Calculated properties

Formula, Symmetry, Case, Theory, Result, experimental value
CdN₆, "C2, No. 5", uniaxial strain ε = -2.4% along [100], vdW-DF-cx, theoretical min. direct gap 2.361 eV, -
Ba₃SrHf₂S₈, "C2, No. 5", -, r2SCAN+SOC, theoretical min. direct gap 3.325 eV, -
K₂Li₂ThO₄, "C2/m, No. 12", "-2.25% biaxial strain parallel to (001), zero out-of-plane strain", HSE06, theoretical min. direct gap 4.746 eV, -
LiInRuH₆, "P312, No. 149", -, HSEsol+SOC, theoretical min. direct gap 2.929 eV, -
AlB₂N₃, "P3m1, No. 156", uniaxial strain ε = -0.5% along [11-20], M06-2X, theoretical min. direct gap 8.736 eV, -
calcium metagermanate perovskite, "Pnma, No. 62", (100) plane strained biaxially by -1.5%, GW (G0W0 from HSE06), theoretical min. direct gap 5.394 eV, -
Y₃AgO₆, "P2/m, No. 10", using the La₃AgO₆ cell parameters, HSE06, theoretical min. direct gap 2.089 eV, -
ScAgTe₂, "R3m, No. 160", -, r2SCAN0, theoretical min. direct gap 2.668 eV, -
YAlTe3, P21/m, -, SCAN, theoretical min. direct gap 1.343 eV, -
Sr₂SeTe, "P4/mmm, No. 123", -, HSE06, theoretical min. direct gap 2.702 eV, -
bismuth oxyselenide, "I4/mmm, No. 139", (100) plane strained biaxially by +3%, HISS, theoretical min. direct gap 2.127 eV; elastic strain energy 15.73 meV per atom; mean in-plane stress σ∥ (positive = tensile) 4.475 GPa, -
MgTe, Fm-3m, -, GW (G0W0 from r2SCAN), theoretical min. direct gap 3.437 eV, MgTe (F-43m): band gap = 3.5 eV (quoted in the Experimental column of Table 1)
SnTaAsO₆, "P312, No. 149", -, HSE06, theoretical min. direct gap 2.892 eV; mh* (harmonic average over directions) 1.499 m_e, -
LaAgCdP₂, "P3m1, No. 156", -, HSE06, theoretical min. direct gap 1.544 eV, -
aluminum arsenide, "P4₂/mnm, No. 136", -, HSE06, theoretical min. direct gap 2.306 eV, AlAs (F-43m): smallest direct gap = 3.0 eV (approximate)
LaCuSnS₃, "P2₁/m, No. 11", (001) plane strained biaxially by -2%, HSE06, theoretical min. direct gap 2.159 eV, -